Simulation summary

crystal; symmetry; system; method; remark; result; measured
tetragonal BaPbO2; P4/mmm; -; PBEsol+D3(BJ); without LO-TO splitting; maximum zone-center phonon frequency (no LO-TO splitting) 298 cm⁻¹; -
GeZrO4; P-4m2; -; TPSS; without LO-TO splitting; maximum zone-center phonon frequency (no LO-TO splitting) 699 cm⁻¹; GeZrO4 (I41/a): highest zone-centre phonon 802 cm⁻¹ (powder, Raman spectroscopy)
orthorhombic Cu3CoNi2P3; Amm2; (010) plane strained biaxially by -1.5%, remaining dimensions unchanged; DFT-PBE; -; "nearest-neighbor distance averaged over all atoms 2.278 Å; shortest P–neighbor distance in the first coordination shell 2.191 Å; longest P bond length in the first coordination shell 2.497 Å"; -
ScAlO3; Cm; -0.8% uniaxial strain along [100]; DFT-HSE06; -; computed minimum vertical band gap 4.948 eV; -
orthorhombic WVGe2; Pmm2; -; TPSS; -; computed VBM–CBM gap 0.00 eV; -
monoclinic Co4B3; C2/c; at 2.5 GPa; DFT-PBEsol; -; "lattice parameter along the a axis 6.227 Å; b lattice parameter 4.833 Å; cell length c 7.540 Å; theoretical density 7.989 g/cm³; nearest-neighbor distance averaged over all atoms 1.940 Å; shortest Co–neighbor distance in the first coordination shell 1.972 Å"; -
tetragonal In2S3; I4_1/amd; (001) plane strained biaxially by -1.5%; MACE-MPA-0+D3(BJ) (machine-learned potential); -; "E_strain 1.740 meV/atom; mean biaxial stress (tension positive) -0.791 GPa"; -
monoclinic ordered Mg0.5Zn0.5O; Cm; (001) plane strained biaxially by -1.5%; PBE+D3(BJ); -; computed minimum vertical band gap 1.907 eV; Mg0.5Zn0.5O (alloy, P63mc): band gap 4.5 eV (film)
rhombohedral Sb; R-3m; +6.75% shear strain between [0001] and [1-100]; DFT (LDA); doubtful: the k-mesh, or the interpolation on it, may be too coarse; electronic DOS in a window of about ±0.2 eV centered on the Fermi energy 0.123 states/eV per atom; -
Ni3P; P63/mmc; -; DFT-PBEsol; -; formation energy per atom -0.32 eV per atom; Ni3P (I-4): formation enthalpy -210 kJ/mol (298 K, thermochemical tables)
Ba2ZrSnO6; Fm-3m; -; rigid-ion Morse (force field); -; average volume per atom 14.4 Å³/atom; -
As2S3; P-1; -2.25% uniaxial strain along [100], other dimensions held; DFT (LDA); -; effective mass of electrons 0.57 mₑ; -